First-principles data

As2 Ca1 Zn2 (P-3m1), gap: HSE06, wavelength: 589, thickness: 500 by r2SCAN+rVV10 -> calculated Kane energy at the minimum direct band gap 0.00 eV
(001)-oriented Cl1 O1 Tl1 surface (Pmmn) by HSE06, with the vacuum from r2SCAN+rVV10 -> HSE06 ionization potential of the most stable surface 8.41 eV, electron affinity (EA) from the HSE06 hybrid functional 6.55 eV
Cd2 Ge1 O4 (Ama2) by r2SCAN+rVV10 -> volume per atom 13 Å^3/atom [observed: Cd2 Ge1 O4 (Pnma): volume 13.54 Å³/atom (diffraction)]
MoSe2, doped with 10^20.7 cm⁻³ Nb, grown at 1100 °C with anion share 0.72 by VASP (PBEsol with hybrid band edges) (remark: in holes, at the solubility limit) -> base-10 logarithm of the doping limit per cm³ 20.77
GaSb at −1.2% strain by HSE with spin-orbit coupling, exact exchange interpolated by composition -> intervalley separation from Γ to the lowest X or L valley 0.0843 eV
Ba1 Pt1 Ra1 (F-43m) by r2SCAN+rVV10 -> formation enthalpy -0.6 eV atom⁻¹
Zr5Ga2Si (Cmcm), interstitial He by r2SCAN meta-GGA -> binding energy for single-He insertion -1.90 eV, ΔV_rel(He_i) 5.1 Å³, change in the cell's net magnetic moment due to a single helium interstitial 0.00 μ_B
I16 Pb7 Pt1 (P-1), NSP calculation by rev-vdW-DF2 -> volume per atom 42 Å^3/atom
solid solution of 8 mol% ZnS in ZnSe, Na-doped at a level of 10^17 cm⁻³, grown under hydrogen (10^−1 bar, 775 °C, anion share 1) and thermally annealed at 500 °C by our DFT code (r2SCAN) (remark: hydrogen from H2 or its compound with the anion, whichever gives it the lower chemical potential; in holes, at the solubility limit) -> base-10 logarithm of the doping limit per cm³ 17.71
Cu4 Ge4 Sm3 (Immm) by r2SCAN meta-GGA -> volume per atom 18 Å^3/atom
Li2ZnCl4 (Fd-3m) by r2SCAN meta-GGA -> self-trapped hole (STH) binding energy 0.88 eV, self-trapped hole (STH) level above Ev 2.71 eV, self-trapped hole (STH) migration energy 0.20 eV
K1 La1 O4 Sn1 (P-421m) by r2SCAN meta-GGA -> calculated min. direct gap 2.91 eV